DFT results

## Eu3Rh8C6 (No. 69)
PBE+U results
lattice constant a: 5.436 Å
b: 10.22 Å
c: 16.70 Å

## HfZrTiN3 (Imm2), -3% biaxial strain in the (001) plane
DFT (PBE) results
lattice constant a: 3.071 Å
b: 4.346 Å
c: 9.720 Å
ρ: 9.206 g/cm3
avg. NN distance rNN: 2.174 Å
shortest Zr–neighbor distance in the first coordination shell: 2.173 Å

## ordered Cd0.25Zn0.75S0.875Se0.125 (No. 156), +1.6% isotropic strain within the (0001) plane
DFT (PBEsol) results
lattice constant a: 3.941 Å
c: 25.37 Å
ρ: 4.480 g/cm3
avg. NN distance rNN: 2.359 Å
shortest S–neighbor distance in the first coordination shell: 2.316 Å
longest S bond length in the first coordination shell: 2.502 Å

## hexagonal perovskite RbNiCl3, -3% isotropic strain within the (0001) plane
DFT (PBEsol) results
lattice constant a: 6.669 Å
c: 5.871 Å
ρ: 3.679 g/cm3
avg. NN distance rNN: 2.555 Å
shortest Ni–neighbor distance in the first coordination shell: 2.360 Å
longest Ni bond length in the first coordination shell: 2.360 Å
experimental value: unstrained RbNiCl3 (P63/mmc): a = 6.95, c = 5.9 Å (298 K)

## ordered RuCl1.5Br1.5 (No. 38)
rev-vdW-DF2 results
lattice constant a: 5.719 Å
b: 10.80 Å
c: 6.249 Å
ρ: 4.718 g/cm3
avg. NN distance rNN: 2.416 Å
shortest Ru–neighbor distance in the first coordination shell: 2.373 Å

## ordered W0.5Mo0.5SeTe (No. 156), +0.75% isotropic strain within the (0001) plane
PBE+D3(BJ) results
lattice constant a: 3.412 Å
c: 13.16 Å
ρ: 8.671 g/cm3
avg. NN distance rNN: 2.605 Å
shortest Mo–neighbor distance in the first coordination shell: 2.545 Å
longest Mo bond length in the first coordination shell: 2.715 Å

## Cu2ZnPbS4 (I-4)
r2SCAN meta-GGA results
lattice constant a: 5.486 Å
c: 10.96 Å
ρ: 5.312 g/cm3
avg. NN distance rNN: 2.335 Å
shortest Pb nearest-neighbor distance: 2.588 Å

## ZrVS4 (No. 164), -0.5% isotropic strain within the (0001) plane
PBE+D3(BJ) results
lattice constant a: 3.430 Å
c: 11.12 Å
ρ: 3.963 g/cm3
avg. NN distance rNN: 2.457 Å
shortest Zr–neighbor distance in the first coordination shell: 2.519 Å
longest Zr bond length in the first coordination shell: 2.519 Å

## AgInCuSn (No. 6), P = 1.5 GPa
DFT (PBEsol) results
lattice constant a: 5.453 Å
b: 4.225 Å
c: 6.653 Å
ρ: 8.777 g/cm3
avg. NN distance rNN: 2.692 Å
shortest Ag–neighbor distance in the first coordination shell: 2.661 Å

## Na2MgGeO4 (No. 12), +1.5% isotropic strain within the (001) plane
DFT (PBEsol) results
lattice constant a: 10.97 Å
b: 3.034 Å
c: 5.151 Å
ρ: 4.075 g/cm3
avg. NN distance rNN: 2.045 Å
shortest Ge–neighbor distance in the first coordination shell: 1.879 Å

## In4Se3S (P3m1)
PBE+D3(BJ) results
lattice constant a: 4.000 Å
c: 16.42 Å
ρ: 5.314 g/cm3
avg. NN distance rNN: 2.630 Å

## LiI (Fm-3m), at 1 GPa
DFT (PBE) results
lattice constant a: 5.931 Å
ρ: 4.261 g/cm3
avg. NN distance rNN: 2.965 Å
shortest I–neighbor distance in the first coordination shell: 2.965 Å
longest I bond length in the first coordination shell: 2.965 Å
volume change: -4.417 %
experimental value: LiI (Fm-3m) at ambient pressure: density 4.061 g/cm³ (single crystal, 298 K); LiI (rock-salt, Fm-3m) at ambient pressure: a = 6.05 Å

## TmFeBi3 (Pbcm)
DFT (PBE) results
lattice constant a: 12.63 Å
b: 6.468 Å
c: 6.266 Å

## AuCu2Sn (No. 38), -0.5% isotropic strain within the (001) plane
DFT (PBE) results
lattice constant a: 4.331 Å
b: 5.917 Å
c: 10.33 Å
ρ: 11.11 g/cm3
avg. NN distance rNN: 2.709 Å
shortest Sn–neighbor distance in the first coordination shell: 2.779 Å

## Hf2Zr4C3N3 (No. 12), -2.4% isotropic strain within the (100) plane
DFT (PBE) results
lattice constant a: 10.48 Å
b: 4.518 Å
c: 6.406 Å
ρ: 9.201 g/cm3
avg. NN distance rNN: 2.256 Å
shortest Zr–neighbor distance in the first coordination shell: 2.259 Å

## ScGa2AlO6 (No. 8), +1.5% isotropic strain within the (100) plane
DFT (PBE) results
lattice constant a: 11.31 Å
b: 3.107 Å
c: 6.550 Å
ρ: 4.641 g/cm3
avg. NN distance rNN: 1.893 Å
shortest Ga–neighbor distance in the first coordination shell: 1.826 Å

## Ni10In2Al3 (Pnnm)
DFT (PBE) results
lattice constant a: 8.712 Å
b: 15.62 Å
c: 2.765 Å

## In5GaN6 (No. 156)
DFT (PBEsol) results
lattice constant a: 3.479 Å
c: 16.96 Å
ρ: 6.798 g/cm3
avg. NN distance rNN: 2.100 Å
shortest N–neighbor distance in the first coordination shell: 1.931 Å
longest N bond length in the first coordination shell: 2.180 Å

## LuMo6S8 (R-3), +1.2% biaxial strain in the (0001) plane
DFT-LDA results
lattice constant a: 8.996 Å
c: 11.05 Å
ρ: 6.476 g/cm3
avg. NN distance rNN: 2.408 Å
shortest S–neighbor distance in the first coordination shell: 2.382 Å
longest S bond length in the first coordination shell: 2.592 Å
experimental value: unstrained LuMo6S8 (rhombohedral, R-3): a = 9.08, c = 11.15 Å (hexagonal axes)

## LaAgOS (No. 129)
DFT (PBEsol) results
lattice constant a: 4.033 Å
c: 8.848 Å
ρ: 6.804 g/cm3
avg. NN distance rNN: 2.499 Å
experimental value: a = 4.05, c = 9.039 Å (single crystal, single-crystal X-ray diffraction), density 6.3 g/cm³ (directly measured, not from X-ray cell, measured density)

## ordered MoS0.5Se1.5 (No. 187), +1.5% isotropic strain within the (0001) plane
PBE+D3(BJ) results
lattice constant a: 3.293 Å
c: 24.99 Å
ρ: 6.521 g/cm3
avg. NN distance rNN: 2.497 Å
shortest Se–neighbor distance in the first coordination shell: 2.531 Å
longest Se bond length in the first coordination shell: 2.539 Å

## TaNbN2 (P-6m2), -1.5% biaxial strain in the (0001) plane
DFT (PBEsol) results
lattice constant a: 2.908 Å
c: 5.583 Å
ρ: 12.26 g/cm3
avg. NN distance rNN: 2.182 Å
shortest N–neighbor distance in the first coordination shell: 2.180 Å
longest N bond length in the first coordination shell: 2.186 Å

## MgB2I8 (No. 164)
PBE+D3(BJ) results
lattice constant a: 7.555 Å
c: 8.685 Å
ρ: 4.104 g/cm3
avg. NN distance rNN: 2.307 Å

## KEuPt2As2 (No. 164)
DFT (PBEsol) results
lattice constant a: 4.196 Å
c: 9.289 Å
ρ: 8.572 g/cm3
avg. NN distance rNN: 2.726 Å